Computed values

MACE-MPA-0 (machine-learned potential) run on HfO2 in Pbca, under 8 GPa finished: mean atomic volume = 11 Å^3/atom; vs measured: HfO2 (Pbca) at ambient pressure: volume 11.04 Å³/atom (diffraction)
PBE+D3(BJ) run on ordered GaTe0.5Se0.5 in R3m, biaxially strained by +2% in the (0001) plane finished: lattice constant a = 4.017 Å, unit-cell parameter c = 23.91 Å, density ρ = 5.159 g/cm³, average distance from each atom to its closest neighbor = 2.526 Å, shortest Te–X distance (X in the first shell) = 2.657 Å, longest Te–neighbour distance in the first coordination sphere = 2.657 Å
SCAN run on CN2VW2 in P3m1 (remark: doubtful: it includes the strain energy of another functional's geometry) finished: formation enthalpy = -0.5 eV/atom
PBE run on Na2O in Pn-3m (remark: doubtful) finished: lowest optical phonon frequency at Γ (imaginary shown as negative) = 34.03 cm⁻¹